1. wurtzite BeTe: GGA-PBEsol average volume per atom 22.0 A^3/atom
2. GaAl2AsP2 (#156): GGA-PBEsol lowest optical-branch frequency at the BZ center (negative for an imaginary mode) 67.06 cm-1, mean electronic dielectric constant ε_∞ 9.578, lattice thermal conductivity at 300 K, averaged over x, y and z 38.88 W/mK, κ_lat ⊥ c at 300 K 43.79 W/mK, c-axis κ_lat at 300 K 29.07 W/mK, mean κ_lat of the monoisotopic crystal at T = 300 K 39.43 W/mK
3. YAg2Sn (#225), on the lattice of YPd2Sn: LDA calculated energy band gap 0.00 eV
4. GeSi5 (#119): PET-OMAD-S (machine-learned potential) Voigt–Reuss–Hill shear modulus 48.72 GPa, polycrystalline Young's modulus (Hill) 122.5 GPa, elastic modulus C11 156.2 GPa, elastic modulus C12 35.63 GPa, elastic modulus C13 60.63 GPa, elastic modulus C33 130.9 GPa
5. Ca2N (#166), -1.5% biaxial strain in the (0001) plane: GGA-PBEsol perpendicular strain ε_⊥ along the (0001) normal 0.304 %
6. CsCl-type LuAu, -1.5% biaxial strain in the (001) plane: GGA-PBEsol in-plane ρλ product 11.55 10⁻¹⁶ Ω m², out-of-plane (c-axis) ρλ product 10.55 10⁻¹⁶ Ω m², mean in-plane stress (negative in compression) -2.384 GPa
7. GaAs, -4.5% biaxial strain in the (111) plane: GGA-PBEsol a-axis lattice constant 5.539 Å, crystal density 5.673 g cm⁻³, ⟨d_NN⟩ 2.386 Å, minimum distance from Ga to its nearest neighbors 2.386 Å, distance from Ga to its farthest first-shell neighbor 2.438 Å [expt.: unstrained GaAs (cubic, F-43m): density 5.3 g/cm³ (single crystal); unstrained GaAs (zincblende, F-43m): a = 5.653 Å (table headed low temperature)]
8. hcp Cd (#194), -0.75% biaxial strain in the (10-10) plane: RPBE+D3 calculated energy band gap 0.00 eV [expt.: unstrained Cd (P63/mmc): band gap 0 eV (a metal, no gap)]
9. InAu2Sb (#187): GGA-PBEsol compression modulus 96 GPa
10. zinc-blende GaSb (F-43m), -1% uniaxial strain along [001]: GGA-PBE calculated energy band gap 0.00 eV [expt.: unstrained GaSb (F-43m): band gap 0.67 eV]
11. Na2Te (Fm-3m), -3% uniaxial strain along [001], other dimensions held: GGA-PBEsol E_strain 3.114 meV per atom, uniaxial stress σ (positive in tension) -1.064 GPa
12. rhombohedral Sb (R-3m), +2% biaxial strain in the (10-10) plane, other dimensions held: GGA-PBE directionally averaged resistivity–mean free path product 113.7 10⁻¹⁶ Ω m², E_strain 6.192 meV per atom, mean in-plane stress (negative in compression) 1.429 GPa
13. TiTaAl2 (#123): LDA electronic density of states near the Fermi level (within about 0.2 eV) 0.649 states/eV per atom, average v_F 4.203 10⁵ m/s
14. PbPtSeTe (#160): PET-OMAD-S (machine-learned potential) formation energy from the elements -0.24 eV/atom
15. A15 Nb3Sb, at 9 GPa: GGA-PBEsol (remark: doubtful) bulk resistivity at room temperature 50.4 μΩ·cm [expt.: Nb3Sb (Pm-3n) at ambient pressure: resistivity 70 μΩ cm (single crystal, 295 K, spot-welded leads)]
16. Ga2PAs (#156): GGA-PBEsol elastic modulus C33 170.7 GPa, elastic modulus C44 38.30 GPa, ν_H 0.243, H_V (empirical estimate) 7.134 GPa, polycrystalline P-wave velocity 5.404 km/s, transverse sound velocity v_t of the polycrystalline aggregate 3.147 km/s
17. ZnAl2O4 spinel (#227), +0.8% uniaxial strain along [001]: HSE06@PBE calculated E_g^dir 5.931 eV
18. TaVMoP3 (#156): r²SCAN in-plane ρλ product 16.02 10⁻¹⁶ Ω m², out-of-plane (c-axis) ρλ product 26.00 10⁻¹⁶ Ω m², ν_H 0.231, polycrystalline P-wave velocity 6.907 km/s, transverse sound velocity v_t of the polycrystalline aggregate 4.083 km/s, Debye temperature Θ_D from the average sound velocity 552.2 K
19. Al, -0.8% biaxial strain in the (111) plane: LDA calculated energy band gap 0.00 eV [expt.: unstrained Al (Fm-3m): band gap 0 eV (a metal, no gap)]
20. HfTi3B8 (#191): GGA-PBEsol elastic modulus C33 469.3 GPa, elastic modulus C44 269.5 GPa, highest zone-center phonon frequency of the computed cell 913.8 cm-1, mixing enthalpy with respect to P6/mmm TiB2 and P6/mmm HfB2 20.50 meV per atom, ν_H 0.127, polycrystalline P-wave velocity 9.749 km/s
21. SrSn3Te4 (#221): GGA-PBEsol (remark: doubtful) mixing enthalpy with respect to Fm-3m SnTe and Fm-3m SrTe 31.98 meV per atom
22. GaAlSb2 (#115), +2.25% biaxial strain in the (001) plane: PET-OMat-S+D3(BJ) (machine-learned potential) lattice thermal conductivity at 300 K, averaged over x, y and z 29.17 W/mK, κ_lat ⊥ c at 300 K 30.04 W/mK, c-axis κ_lat at 300 K 27.43 W/mK, mean κ_lat of the monoisotopic crystal at T = 300 K 29.71 W/mK
23. Cu3Sc2GaO6 (#12): GGA-PBEsol formation energy from the elements -2.07 eV/atom
24. AgScS2 (#166): GGA-PBEsol average volume per atom 18.5 A^3/atom